Computed values

When Ti4GeSi7C in I212121, #24 (treated as non-magnetic) is calculated with r²SCAN, the formation energy per atom is -0.29 eV atom⁻¹. When ErPdGa in Pnma, #62 is calculated with r²SCAN, the formation energy per atom is -0.96 eV atom⁻¹. We ran r²SCAN on CoNiGe in P63/mmc, #194 and found that its formation energy per atom is -0.07 eV atom⁻¹. When Ti2Si in P-62m, #189 is calculated with r²SCAN, the formation energy per atom is -0.71 eV atom⁻¹. When Ba4Lu6O13 in Iba2, #45 is calculated with r²SCAN, the formation energy per atom is -3.45 eV atom⁻¹. When Rb3(CO3)F in R-3c is calculated with r²SCAN, the formation energy per atom is -2.12 eV atom⁻¹. When (H3O)4HfOsF12 in P-1, #2 is calculated with r2SCAN+rVV10, the formation energy per atom is -1.90 eV atom⁻¹. When MnZr3S8 in R-3m, #166 is calculated with r2SCAN+rVV10, the formation energy per atom is -1.48 eV atom⁻¹. When MoGa2 in P6222, #180 is calculated with r²SCAN, the formation energy per atom is -0.05 eV atom⁻¹. We ran r²SCAN on Pd6CuSn2 in P42/mnm and found that its formation energy per atom is -0.44 eV atom⁻¹. When Zr2Ge in I4/mcm, #140 is calculated with r²SCAN, the formation energy per atom is -0.81 eV atom⁻¹. We ran r2SCAN+rVV10 on LiBS2 in I-42d and found that its formation energy per atom is -0.93 eV atom⁻¹. We ran r2SCAN+rVV10 on RaErAuTe3 in Cmcm and found that its formation energy per atom is -1.40 eV atom⁻¹. We ran r2SCAN+rVV10 on InSb2Te4 in R-3m, #166 and found that its formation energy per atom is -0.19 eV atom⁻¹. When IrGe in Pnma is calculated with r²SCAN, the formation energy per atom is -0.34 eV atom⁻¹. Experimentally, it has a formation enthalpy of -66.21 kJ/mol (direct synthesis calorimetry). We ran r2SCAN+rVV10 on Pt4Cd3In in I4/mmm and found that its formation energy per atom is -0.45 eV atom⁻¹.